Relaxed structures from a DFT study of Re on Dy's site in Dy2O3 (Ia-3)

They can include metastable forms and reference structures, such as a clean host or a free molecule. Learned potentials proposed many of the starting structures, and made any amorphous part.

A periodic cell (Dy31O48Re, charge +4), relaxed in r2SCAN with forces of up to 0.13 eV/Å left:
80
Lattice="0 0 -10.5989 0 10.5989 0 10.5989 0 0" pbc="T T T"
Dy 7.893 2.321 -10.585
Dy 2.69 3.023 -10.532
O 9.314 9.388 -9.883
O 3.828 1.379 -9.566
O 6.819 3.916 -9.572
O 1.483 6.749 -9.557
O 9.882 1.286 -9.392
O 1.211 9.883 -9.315
O 1.035 3.829 -9.222
O 6.344 6.814 -9.249
O 4.157 9.103 -9.233
O 6.748 1.044 -9.117
O 3.918 4.248 -9.103
O 9.229 6.439 -9.105
Dy 5.326 2.667 -8.28
Dy 0.014 7.898 -8.281
Dy 3.024 0.069 -7.909
Dy 2.321 5.328 -7.934
Dy 7.61 5.327 -7.939
Dy 8.274 10.576 -7.902
Dy 0.071 2.692 -7.576
Dy 5.271 7.935 -7.615
O 1.38 1.034 -6.771
O 9.244 4.254 -6.816
O 3.911 6.357 -6.78
O 9.552 9.113 -6.751
O 6.681 9.567 -6.822
O 4.247 1.5 -6.681
O 6.357 3.819 -6.689
O 1.029 6.822 -6.686
O 9.102 1.367 -6.448
O 1.499 3.921 -6.353
O 6.778 6.686 -6.36
O 3.785 9.243 -6.346
Dy 5.297 -0.001 -5.303
Dy 10.598 -0.001 -5.303
Dy 2.665 2.322 -5.273
Dy 7.936 2.986 -5.33
Dy 5.299 5.3 -5.302
Dy 10.598 5.3 -5.303
Dy 2.66 7.611 -5.274
Dy 7.93 8.275 -5.327
O 6.81 1.352 -4.257
O 9.099 6.677 -4.252
O 3.82 3.912 -4.244
O 1.494 9.23 -4.157
O 1.044 1.484 -3.852
O 9.567 3.779 -3.919
O 4.239 6.779 -3.913
O 6.348 9.102 -3.922
O 3.916 1.031 -3.781
O 6.686 4.239 -3.823
O 1.35 6.345 -3.787
O 9.217 9.566 -3.834
Dy 5.325 2.663 -2.989
Dy 10.522 7.909 -3.026
Dy 2.322 0.019 -2.705
Dy 2.985 5.271 -2.666
Dy 8.274 5.273 -2.67
Dy 7.576 10.527 -2.691
Dy 10.58 2.702 -2.327
Dy 5.273 7.931 -2.324
O 1.366 4.157 -1.498
O 6.678 6.349 -1.499
O 3.848 9.554 -1.487
O 6.438 1.495 -1.372
O 4.253 3.787 -1.356
O 9.563 6.767 -1.383
O 9.387 0.715 -1.286
O 0.719 9.313 -1.213
O 9.113 3.848 -1.048
O 3.778 6.681 -1.034
O 6.767 9.219 -1.037
O 1.282 1.211 -0.716
Dy 7.91 7.579 -0.073
Dy 5.298 -0.001 -0.003
Dy 5.298 5.3 -0.002
Dy 10.596 5.3 -0.002
Dy 2.702 8.275 -0.02
Re 10.598 10.597 -0.002

A periodic cell (Dy31O48Re, charge +2, atomic moments summing to 2 μB), relaxed in r2SCAN with forces of up to 0.13 eV/Å left:
80
Lattice="0 0 -10.5989 0 10.5989 0 10.5989 0 0" pbc="T T T"
Dy 7.953 2.28 -10.567
Dy 2.653 2.995 -10.556
O 9.241 9.355 -9.758
O 3.826 1.379 -9.563
O 6.818 3.914 -9.563
O 1.491 6.728 -9.564
O 9.744 1.328 -9.321
O 1.253 9.786 -9.276
O 1.038 3.829 -9.223
O 6.347 6.813 -9.244
O 4.171 9.105 -9.238
O 6.712 1.041 -9.105
O 3.917 4.248 -9.107
O 9.232 6.415 -9.106
Dy 5.316 2.662 -8.286
Dy 0.014 7.954 -8.329
Dy 3 0.054 -7.94
Dy 2.309 5.321 -7.945
Dy 7.613 5.318 -7.95
Dy 8.302 10.583 -7.938
Dy 0.043 2.659 -7.609
Dy 5.275 7.946 -7.619
O 1.377 1.04 -6.774
O 9.239 4.25 -6.816
O 3.915 6.353 -6.788
O 6.673 9.556 -6.819
O 4.247 1.499 -6.678
O 6.355 3.814 -6.682
O 1.031 6.824 -6.692
O 9.558 9.109 -6.728
O 9.105 1.368 -6.411
O 1.494 3.921 -6.355
O 6.781 6.68 -6.359
O 3.781 9.241 -6.353
Dy 5.298 -0.001 -5.301
Dy 10.597 0 -5.302
Dy 2.658 2.316 -5.279
Dy 7.948 2.987 -5.317
Dy 5.298 5.299 -5.302
Dy 10.597 5.299 -5.303
Dy 2.649 7.611 -5.285
Dy 7.939 8.283 -5.325
O 6.815 1.357 -4.252
O 3.815 3.919 -4.244
O 9.102 6.677 -4.248
O 1.492 9.23 -4.194
O 1.04 1.49 -3.876
O 9.566 3.774 -3.912
O 4.242 6.784 -3.922
O 6.35 9.098 -3.925
O 3.922 1.043 -3.784
O 6.681 4.246 -3.816
O 1.357 6.348 -3.789
O 9.219 9.558 -3.829
Dy 5.322 2.652 -2.985
Dy 10.554 7.94 -2.996
Dy 2.294 0.013 -2.666
Dy 2.984 5.281 -2.653
Dy 8.287 5.276 -2.659
Dy 7.596 10.545 -2.664
Dy 10.581 2.644 -2.274
Dy 5.28 7.936 -2.317
O 1.365 4.182 -1.499
O 6.68 6.35 -1.497
O 3.884 9.558 -1.499
O 6.425 1.493 -1.365
O 4.248 3.784 -1.36
O 9.557 6.77 -1.381
O 9.343 0.813 -1.328
O 0.853 9.268 -1.283
O 9.106 3.871 -1.039
O 3.778 6.684 -1.04
O 6.771 9.219 -1.041
O 1.357 1.244 -0.846
Re 0 0 -0.004
Dy 5.298 -0.001 -0.003
Dy -0.001 5.3 -0.003
Dy 5.298 5.299 -0.004
Dy 7.942 7.604 -0.047
Dy 2.643 8.319 -0.038

A periodic cell (Dy31O48Re, atomic moments summing to 2 μB), relaxed in r2SCAN with forces of up to 0.16 eV/Å left:
80
Lattice="0 0 -10.5989 0 10.5989 0 10.5989 0 0" pbc="T T T"
Dy 7.968 2.279 -10.587
Dy 2.616 2.954 -10.576
O 3.822 1.373 -9.563
O 6.805 3.926 -9.555
O 1.498 6.685 -9.561
O 9.191 9.291 -9.608
O 9.605 1.405 -9.293
O 1.037 3.823 -9.229
O 6.353 6.818 -9.242
O 4.216 9.11 -9.232
O 1.305 9.609 -9.198
O 6.683 1.04 -9.102
O 3.919 4.246 -9.106
O 9.229 6.381 -9.113
Dy 5.305 2.651 -8.294
Dy 0.012 7.969 -8.322
Dy 2.953 0.025 -7.984
Dy 7.613 5.313 -7.959
Dy 8.318 10.584 -7.971
Dy 2.306 5.306 -7.949
Dy 0.024 2.617 -7.647
Dy 5.286 7.957 -7.617
O 1.371 1.038 -6.778
O 9.238 4.244 -6.821
O 3.923 6.35 -6.794
O 6.671 9.553 -6.808
O 4.245 1.495 -6.681
O 6.349 3.808 -6.677
O 1.045 6.806 -6.676
O 9.559 9.1 -6.687
O 9.109 1.37 -6.383
O 1.495 3.92 -6.355
O 6.789 6.674 -6.352
O 3.778 9.239 -6.357
Dy 5.298 0 -5.301
Dy 10.597 0 -5.301
Dy 2.65 2.307 -5.295
Dy 7.956 2.984 -5.315
Dy 5.298 5.299 -5.303
Dy 10.598 5.3 -5.302
Dy 2.64 7.614 -5.288
Dy 7.946 8.292 -5.31
O 3.807 3.924 -4.251
O 6.818 1.359 -4.247
O 9.101 6.678 -4.249
O 1.487 9.23 -4.221
O 1.039 1.498 -3.916
O 9.552 3.792 -3.928
O 4.248 6.79 -3.927
O 6.352 9.102 -3.922
O 3.925 1.046 -3.795
O 6.674 4.249 -3.811
O 1.358 6.354 -3.782
O 9.225 9.559 -3.826
Dy 5.312 2.642 -2.987
Dy 10.573 7.982 -2.955
Dy 8.291 5.291 -2.654
Dy 2.278 0.013 -2.632
Dy 2.983 5.286 -2.645
Dy 7.645 10.574 -2.619
Dy 10.583 2.63 -2.282
Dy 5.29 7.947 -2.309
O 1.368 4.217 -1.492
O 6.678 6.353 -1.499
O 3.914 9.56 -1.501
O 9.29 0.992 -1.408
O 6.379 1.488 -1.372
O 4.243 3.779 -1.363
O 9.559 6.775 -1.375
O 0.994 9.191 -1.312
O 1.403 1.306 -0.993
O 9.099 3.913 -1.041
O 3.791 6.672 -1.048
O 6.775 9.226 -1.041
Dy 5.298 -0.001 -0.002
Dy -0.001 5.299 -0.003
Dy 5.299 5.299 -0.003
Dy 7.981 7.645 -0.027
Dy 2.629 8.319 -0.018
Re 10.596 10.597 -0.004

A periodic cell (Dy31O48Re, charge -2), relaxed in r2SCAN with forces of up to 0.14 eV/Å left:
80
Lattice="0 0 -10.5989 0 10.5989 0 10.5989 0 0" pbc="T T T"
Dy 2.645 8.305 -10.588
Dy 5.303 10.593 -10.591
O 6.814 3.915 -9.563
O 1.514 6.666 -9.553
O 3.815 1.376 -9.544
O 9.026 9.198 -9.441
O 9.6 1.42 -9.271
O 1.065 3.806 -9.224
O 6.356 6.806 -9.247
O 4.257 9.116 -9.206
O 1.345 9.592 -9.187
O 6.676 1.046 -9.096
O 3.935 4.253 -9.11
O 9.245 6.343 -9.135
Dy 0.004 8.016 -8.36
Dy 5.311 2.649 -8.299
Dy 8.319 0.01 -7.972
Dy 7.625 5.313 -7.987
Dy 2.952 10.596 -7.986
Dy 2.308 5.302 -7.949
Dy 0.005 2.614 -7.66
Dy 5.309 7.952 -7.617
O 1.384 1.055 -6.797
O 9.236 4.25 -6.823
O 3.929 6.342 -6.795
O 6.669 9.554 -6.794
O 4.261 1.49 -6.674
O 6.352 3.803 -6.679
O 1.045 6.807 -6.686
O 9.581 9.109 -6.68
O 9.124 1.393 -6.355
O 6.796 6.661 -6.363
O 1.496 3.926 -6.347
O 3.785 9.226 -6.35
Dy 0.003 0.01 -5.308
Dy 2.657 2.299 -5.298
Dy 7.961 2.982 -5.299
Dy 5.306 5.295 -5.303
Dy 10.595 5.324 -5.301
Dy 2.62 7.615 -5.285
Dy 7.957 8.297 -5.325
Dy 5.304 10.587 -5.279
O 6.812 1.353 -4.256
O 3.812 3.92 -4.257
O 9.079 6.674 -4.26
O 1.471 9.236 -4.257
O 1.053 1.505 -3.933
O 9.564 3.808 -3.94
O 4.248 6.788 -3.937
O 6.349 9.072 -3.929
O 9.2 9.58 -3.905
O 3.922 1.036 -3.794
O 6.671 4.237 -3.812
O 1.362 6.345 -3.795
Dy 5.321 2.612 -2.985
Dy 10.528 8.053 -2.911
Dy 8.307 5.277 -2.653
Dy 2.99 5.302 -2.649
Dy 7.696 10.526 -2.551
Dy 2.248 10.591 -2.582
Dy 0.019 2.631 -2.289
Dy 5.288 7.949 -2.304
O 9.199 1.17 -1.591
O 1.403 4.248 -1.485
O 6.683 6.34 -1.528
O 3.932 9.573 -1.49
O 6.347 1.466 -1.364
O 4.259 3.778 -1.373
O 9.584 6.699 -1.405
O 1.181 9.002 -1.404
O 1.428 1.335 -1.004
O 9.118 3.925 -1.026
O 3.821 6.659 -1.046
O 6.709 9.195 -1.024
Re 10.422 10.408 -0.205
Dy 8.059 7.689 -0.077
Dy 8.023 2.243 -0.007
Dy 2.624 2.944 -0.004
Dy 0.019 5.292 -0.007
Dy 5.333 5.298 -0.013

A periodic cell (Dy31O48Re, charge -1, atomic moments summing to 1 μB), relaxed in r2SCAN with forces of up to 0.12 eV/Å left:
80
Lattice="0 0 -10.5989 0 10.5989 0 10.5989 0 0" pbc="T T T"
Dy 7.994 2.255 -10.593
O 3.821 1.371 -9.556
O 6.811 3.917 -9.564
O 1.502 6.682 -9.571
O 9.069 9.222 -9.492
O 9.596 1.407 -9.274
O 1.052 3.808 -9.232
O 6.354 6.806 -9.246
O 4.238 9.105 -9.228
O 1.337 9.605 -9.187
O 6.676 1.04 -9.101
O 3.926 4.249 -9.11
O 9.238 6.348 -9.125
Dy 0.004 8.002 -8.351
Dy 5.308 2.648 -8.301
Dy 2.958 0.002 -7.988
Dy 2.302 5.308 -7.962
Dy 7.62 5.307 -7.975
Dy 8.31 10.592 -7.967
Dy 0.014 2.61 -7.654
Dy 5.298 7.951 -7.621
O 1.381 1.042 -6.793
O 9.239 4.242 -6.825
O 3.927 6.341 -6.801
O 6.67 9.548 -6.799
O 4.256 1.491 -6.68
O 6.352 3.802 -6.68
O 1.043 6.804 -6.687
O 9.573 9.101 -6.675
O 9.121 1.377 -6.361
O 1.5 3.921 -6.36
O 6.797 6.668 -6.36
O 3.789 9.228 -6.354
Dy 0.005 0 -5.306
Dy 2.654 2.302 -5.301
Dy 7.965 2.981 -5.309
Dy 0.001 5.304 -5.308
Dy 5.305 5.296 -5.306
Dy 2.633 7.61 -5.297
Dy 7.957 8.291 -5.314
Dy 5.306 10.591 -5.294
O 6.82 1.355 -4.251
O 3.812 3.921 -4.259
O 9.095 6.67 -4.257
O 1.489 9.226 -4.246
O 1.05 1.498 -3.931
O 9.561 3.795 -3.934
O 4.249 6.788 -3.936
O 6.354 9.085 -3.928
O 3.933 1.043 -3.801
O 6.677 4.243 -3.814
O 1.363 6.346 -3.794
O 9.224 9.56 -3.847
Dy 5.319 2.63 -2.99
Dy 10.571 7.996 -2.948
Dy 8.303 5.281 -2.653
Dy 2.284 0.007 -2.621
Dy 2.989 5.29 -2.649
Dy 7.665 10.562 -2.594
Dy 0.007 2.617 -2.277
Dy 5.295 7.943 -2.31
O 9.249 1.061 -1.497
O 1.385 4.236 -1.492
O 6.679 6.34 -1.516
O 3.931 9.562 -1.504
O 6.364 1.478 -1.37
O 4.254 3.778 -1.372
O 9.568 6.746 -1.388
O 1.072 9.115 -1.373
O 3.803 6.669 -1.051
O 1.45 1.326 -1.037
O 9.108 3.911 -1.036
O 6.754 9.212 -1.043
Re 10.515 10.501 -0.078
Dy 2.621 2.942 -0.002
Dy 0.009 5.294 -0.008
Dy 5.311 5.296 -0.009
Dy 8.008 7.656 -0.035
Dy 2.63 8.324 -0.019
Dy 5.304 10.591 0.001

A periodic cell (Dy31O48Re, charge +1, atomic moments summing to 2.9 μB), relaxed in r2SCAN:
80
Lattice="0 0 -10.5989 0 10.5989 0 10.5989 0 0" pbc="T T T"
Dy 7.965 2.271 -10.585
Dy 2.643 2.98 -10.566
O 9.225 9.31 -9.701
O 3.826 1.376 -9.558
O 6.815 3.918 -9.56
O 1.495 6.705 -9.562
O 9.698 1.373 -9.313
O 1.041 3.826 -9.224
O 6.351 6.813 -9.241
O 4.202 9.107 -9.234
O 1.291 9.694 -9.224
O 6.707 1.039 -9.106
O 3.922 4.248 -9.104
O 9.231 6.397 -9.109
Dy 5.315 2.655 -8.292
Dy 0.019 7.966 -8.329
Dy 2.978 0.035 -7.958
Dy 7.613 5.314 -7.954
Dy 8.326 10.58 -7.968
Dy 2.308 5.315 -7.945
Dy 0.034 2.644 -7.621
Dy 5.284 7.952 -7.617
O 1.376 1.043 -6.774
O 9.238 4.246 -6.816
O 3.921 6.353 -6.79
O 6.679 9.558 -6.818
O 4.248 1.497 -6.678
O 6.352 3.811 -6.68
O 1.04 6.815 -6.682
O 9.559 9.103 -6.709
O 9.106 1.367 -6.399
O 1.496 3.922 -6.352
O 6.786 6.676 -6.355
O 3.784 9.239 -6.355
Dy 5.298 0 -5.302
Dy 10.598 0 -5.302
Dy 2.655 2.309 -5.286
Dy 7.95 2.984 -5.316
Dy 5.298 5.299 -5.302
Dy 10.598 5.299 -5.302
Dy 2.646 7.614 -5.288
Dy 7.941 8.289 -5.318
O 9.1 6.676 -4.252
O 6.813 1.36 -4.25
O 3.809 3.922 -4.249
O 1.491 9.232 -4.204
O 1.038 1.496 -3.894
O 9.556 3.783 -3.922
O 4.245 6.787 -3.924
O 6.348 9.101 -3.926
O 3.917 1.041 -3.785
O 6.676 4.246 -3.814
O 1.358 6.352 -3.788
O 9.22 9.556 -3.83
Dy 5.312 2.647 -2.988
Dy 10.562 7.955 -2.983
Dy 8.288 5.283 -2.658
Dy 2.27 0.018 -2.635
Dy 2.983 5.285 -2.65
Dy 7.618 10.564 -2.646
Dy 10.578 2.632 -2.275
Dy 5.281 7.943 -2.312
O 1.365 4.201 -1.494
O 6.675 6.35 -1.5
O 3.89 9.56 -1.498
O 9.305 0.904 -1.38
O 6.394 1.492 -1.37
O 4.246 3.785 -1.362
O 9.555 6.772 -1.38
O 0.898 9.225 -1.291
O 9.101 3.893 -1.041
O 3.782 6.679 -1.043
O 6.771 9.222 -1.045
O 1.371 1.288 -0.902
Dy 5.298 -0.001 -0.003
Re 10.598 0 -0.002
Dy 5.298 5.299 -0.003
Dy 10.598 5.299 -0.003
Dy 7.953 7.619 -0.037
Dy 2.632 8.327 -0.018

A periodic cell (Dy31O48Re, charge +3, atomic moments summing to 1 μB), relaxed in r2SCAN with forces of up to 0.17 eV/Å left:
80
Lattice="0 0 -10.5989 0 10.5989 0 10.5989 0 0" pbc="T T T"
Dy 7.924 2.299 -10.581
Dy 2.673 3.006 -10.539
O 9.286 9.365 -9.814
O 3.831 1.379 -9.563
O 6.82 3.912 -9.568
O 1.489 6.732 -9.56
O 9.812 1.311 -9.368
O 1.232 9.814 -9.29
O 1.038 3.832 -9.222
O 6.348 6.812 -9.246
O 4.167 9.103 -9.236
O 6.731 1.041 -9.111
O 3.921 4.249 -9.103
O 9.232 6.429 -9.106
Dy 5.321 2.663 -8.283
Dy 0.018 7.925 -8.302
Dy 3.005 0.062 -7.927
Dy 2.317 5.322 -7.938
Dy 7.613 5.32 -7.945
Dy 8.299 10.579 -7.928
Dy 0.061 2.674 -7.595
Dy 5.277 7.942 -7.617
O 1.378 1.038 -6.769
O 9.243 4.25 -6.815
O 3.915 6.357 -6.785
O 6.685 9.565 -6.823
O 4.248 1.498 -6.679
O 6.356 3.816 -6.686
O 1.032 6.821 -6.689
O 9.555 9.108 -6.734
O 9.103 1.365 -6.432
O 1.498 3.922 -6.352
O 6.781 6.683 -6.36
O 3.785 9.244 -6.351
Dy 5.298 0 -5.302
Dy 10.598 -0.001 -5.302
Dy 2.662 2.318 -5.279
Dy 7.941 2.984 -5.323
Dy 5.298 5.299 -5.302
Dy 10.598 5.299 -5.302
Dy 2.655 7.614 -5.281
Dy 7.934 8.279 -5.325
O 6.811 1.355 -4.253
O 9.099 6.676 -4.252
O 3.815 3.916 -4.244
O 1.494 9.233 -4.171
O 1.041 1.49 -3.869
O 9.564 3.778 -3.915
O 4.24 6.782 -3.919
O 6.348 9.1 -3.925
O 3.912 1.033 -3.781
O 6.682 4.241 -3.819
O 1.354 6.349 -3.789
O 9.219 9.56 -3.835
Dy 5.319 2.656 -2.987
Dy 10.535 7.924 -3.008
Dy 2.298 0.02 -2.676
Dy 2.983 5.278 -2.659
Dy 8.279 5.276 -2.666
Dy 7.592 10.536 -2.677
Dy 10.579 2.673 -2.302
Dy 5.276 7.935 -2.321
O 1.364 4.169 -1.498
O 6.675 6.349 -1.501
O 3.865 9.557 -1.493
O 6.429 1.495 -1.368
O 4.249 3.787 -1.357
O 9.559 6.766 -1.382
O 9.365 0.784 -1.314
O 0.785 9.287 -1.236
O 9.107 3.866 -1.045
O 3.776 6.686 -1.036
O 6.765 9.22 -1.041
O 1.31 1.233 -0.788
Dy 7.923 7.593 -0.065
Dy 5.298 0 -0.003
Re 10.598 0 -0.002
Dy 5.298 5.299 -0.002
Dy 10.597 5.299 -0.002
Dy 2.672 8.3 -0.022

A periodic cell (Dy31O48Re, charge +4), relaxed in r2SCAN with forces of up to 0.18 eV/Å left:
80
Lattice="0 0 -10.5989 0 10.5989 0 10.5989 0 0" pbc="T T T"
O 6.778 3.933 -9.538
O 1.49 6.764 -9.519
O 9.202 9.237 -9.541
O 3.508 1.194 -9.283
O 9.545 1.5 -9.239
O 1.02 3.858 -9.245
O 6.293 6.848 -9.239
O 6.631 1.056 -9.107
O 3.914 4.178 -9.106
O 9.208 6.364 -9.078
O 4.148 9.351 -9.049
O 1.618 9.768 -8.882
Dy 5.348 2.694 -8.285
Dy 10.559 7.893 -8.246
Re 3.024 0.002 -7.951
Dy 8.299 0 -7.951
Dy 2.307 5.3 -7.953
Dy 7.606 5.3 -7.952
Dy 10.557 2.707 -7.657
Dy 5.343 7.902 -7.619
O 1.618 0.84 -7.028
O 4.149 1.248 -6.855
O 9.207 4.237 -6.823
O 3.912 6.417 -6.795
O 6.628 9.54 -6.798
O 6.295 3.751 -6.664
O 1.02 6.74 -6.658
O 9.545 9.099 -6.663
O 3.499 9.402 -6.623
O 9.202 1.362 -6.36
O 1.49 3.836 -6.386
O 6.776 6.665 -6.366
Dy 2.676 2.312 -5.28
Dy 7.969 2.976 -5.302
Dy 5.296 5.309 -5.286
Dy 10.583 5.263 -5.288
Dy 2.571 7.551 -5.27
Dy 7.96 8.253 -5.299
Dy 10.568 10.534 -5.252
Dy 5.395 0.002 -5.248
O 6.801 1.342 -4.287
O 3.791 3.905 -4.277
O 9.12 6.664 -4.251
O 1.532 9.221 -4.248
O 1.08 1.5 -4.002
O 3.956 1.032 -3.861
O 9.539 3.785 -3.933
O 4.238 6.808 -3.933
O 6.346 9.108 -3.931
O 6.664 4.242 -3.821
O 1.38 6.331 -3.821
O 9.252 9.55 -3.803
Dy 5.304 2.666 -2.99
Dy 0.007 7.926 -2.961
Dy 2.344 0 -2.653
Dy 7.639 0 -2.651
Dy 2.999 5.3 -2.651
Dy 8.274 5.299 -2.651
Dy 0.006 2.672 -2.342
Dy 5.303 7.934 -2.315
O 9.252 1.048 -1.5
O 1.379 4.267 -1.483
O 6.664 6.357 -1.483
O 6.344 1.49 -1.374
O 4.239 3.792 -1.371
O 9.538 6.815 -1.37
O 3.956 9.569 -1.444
O 1.08 9.101 -1.302
O 1.533 1.378 -1.056
O 9.121 3.935 -1.052
O 3.792 6.695 -1.025
O 6.801 9.257 -1.017
Dy 10.569 0.064 -0.051
Dy 5.394 10.598 -0.056
Dy 7.961 2.344 -0.007
Dy 2.572 3.049 -0.034
Dy 5.296 5.29 -0.017
Dy 10.584 5.337 -0.016
Dy 7.967 7.624 -0.001
Dy 2.677 8.288 -0.024

A periodic cell (Dy31O48Re, charge +2, atomic moments summing to 2 μB), relaxed in r2SCAN:
80
Lattice="0 0 -10.5989 0 10.5989 0 10.5989 0 0" pbc="T T T"
Dy 7.962 7.62 -10.595
Dy 2.677 8.309 -10.592
O 9.174 9.24 -9.55
O 6.784 3.933 -9.545
O 1.498 6.723 -9.536
O 3.578 1.238 -9.349
O 9.543 1.506 -9.23
O 1.03 3.832 -9.237
O 6.311 6.832 -9.231
O 6.647 1.057 -9.104
O 3.918 4.206 -9.103
O 9.222 6.37 -9.082
O 4.199 9.253 -9.133
O 1.545 9.693 -8.949
Dy 5.305 2.654 -8.269
Dy 0.005 7.941 -8.267
Re 2.991 0.001 -7.953
Dy 8.299 0.001 -7.951
Dy 2.31 5.3 -7.952
Dy 7.608 5.298 -7.952
Dy 0.006 2.657 -7.636
Dy 5.305 7.944 -7.634
O 1.545 0.906 -6.954
O 4.2 1.345 -6.77
O 9.223 4.229 -6.821
O 3.919 6.393 -6.799
O 6.646 9.541 -6.799
O 6.31 3.768 -6.672
O 1.03 6.767 -6.665
O 9.542 9.092 -6.672
O 3.577 9.363 -6.556
O 9.174 1.359 -6.352
O 1.499 3.877 -6.367
O 6.785 6.666 -6.359
Dy 5.335 0.007 -5.294
Dy 2.677 2.289 -5.31
Dy 7.962 2.979 -5.308
Dy 5.296 5.309 -5.299
Dy 10.591 5.276 -5.3
Dy 2.601 7.592 -5.297
Dy 7.949 8.268 -5.301
Dy 0.004 10.547 -5.294
O 6.786 1.351 -4.288
O 3.799 3.912 -4.272
O 9.116 6.667 -4.251
O 1.515 9.218 -4.235
O 1.063 1.493 -3.987
O 9.545 3.792 -3.935
O 4.24 6.811 -3.938
O 6.34 9.105 -3.932
O 3.943 1.035 -3.835
O 6.669 4.246 -3.817
O 1.379 6.341 -3.822
O 9.246 9.561 -3.813
Dy 5.298 2.657 -2.994
Dy 0.003 7.941 -2.973
Dy 2.328 0.001 -2.652
Dy 7.615 -0.001 -2.651
Dy 2.994 5.299 -2.652
Dy 8.28 5.3 -2.652
Dy 0.003 2.658 -2.331
Dy 5.298 7.942 -2.311
O 9.246 1.039 -1.49
O 1.379 4.258 -1.481
O 6.669 6.352 -1.486
O 3.942 9.563 -1.47
O 6.341 1.495 -1.373
O 4.241 3.789 -1.366
O 9.545 6.807 -1.369
O 1.064 9.107 -1.317
O 1.515 1.382 -1.069
O 9.115 3.932 -1.053
O 3.799 6.687 -1.033
O 6.786 9.248 -1.015
Dy 0.004 0.052 -0.01
Dy 7.95 2.331 -0.002
Dy 2.601 3.007 -0.007
Dy 5.296 5.29 -0.004
Dy 10.59 5.323 -0.004
Dy 5.335 10.593 -0.011

A periodic cell (Dy31O48Re, atomic moments summing to 1.9 μB), relaxed in r2SCAN:
80
Lattice="0 0 -10.5989 0 10.5989 0 10.5989 0 0" pbc="T T T"
Dy 0.044 0.073 -10.581
Dy 5.272 5.31 -10.594
Dy 7.939 7.624 -10.59
Dy 2.667 8.331 -10.583
Dy 5.35 10.581 -10.59
Dy 2.59 2.964 -10.549
O 3.881 1.366 -9.612
O 6.784 3.95 -9.559
O 1.488 6.728 -9.551
O 9.146 9.246 -9.566
O 9.538 1.528 -9.244
O 0.992 3.877 -9.233
O 6.287 6.848 -9.234
O 6.7 1.059 -9.113
O 3.903 4.231 -9.098
O 9.206 6.37 -9.089
O 4.094 9.337 -9.123
O 1.409 9.646 -8.993
Dy 5.313 2.651 -8.314
Dy 0 7.955 -8.278
Re 2.748 0.343 -8.249
Dy 8.311 0.006 -7.962
Dy 2.287 5.309 -7.952
Dy 7.582 5.327 -7.95
Dy 0.022 2.64 -7.648
Dy 5.214 8.025 -7.568
O 1.425 0.91 -6.901
O 4.07 1.391 -6.889
O 9.211 4.252 -6.824
O 3.901 6.312 -6.803
O 6.691 9.574 -6.83
O 6.316 3.764 -6.67
O 1.019 6.775 -6.67
O 9.546 9.091 -6.675
O 9.15 1.366 -6.353
O 1.484 3.886 -6.362
O 6.755 6.684 -6.349
O 4.003 9.026 -6.018
Dy 5.286 10.58 -5.355
Dy 2.663 2.287 -5.331
Dy 7.959 2.979 -5.311
Dy 5.282 5.294 -5.306
Dy 10.583 5.29 -5.306
Dy 2.651 7.565 -5.262
Dy 7.932 8.289 -5.311
Dy 0.004 10.546 -5.302
O 6.811 1.382 -4.254
O 3.785 3.895 -4.271
O 9.096 6.677 -4.26
O 1.479 9.2 -4.228
O 1.052 1.492 -3.996
O 3.934 1.055 -3.857
O 9.541 3.803 -3.94
O 4.253 6.724 -3.885
O 6.366 9.122 -3.928
O 6.663 4.253 -3.813
O 1.342 6.305 -3.762
O 9.24 9.56 -3.818
Dy 5.298 2.644 -2.994
Dy 10.595 7.946 -2.971
Dy 7.619 0.009 -2.666
Dy 8.272 5.307 -2.658
Dy 2.333 10.591 -2.678
Dy 2.987 5.271 -2.623
Dy 0.003 2.658 -2.342
Dy 5.298 7.947 -2.334
O 9.247 1.062 -1.495
O 1.358 4.243 -1.472
O 6.655 6.346 -1.495
O 3.947 9.559 -1.489
O 6.346 1.491 -1.372
O 4.241 3.789 -1.359
O 9.524 6.814 -1.372
O 1.062 9.115 -1.328
O 1.512 1.381 -1.122
O 9.105 3.944 -1.064
O 6.807 9.225 -1.053
O 3.787 6.697 -1.019
Dy 7.952 2.331 -0.018
Dy 10.588 5.331 -0.015
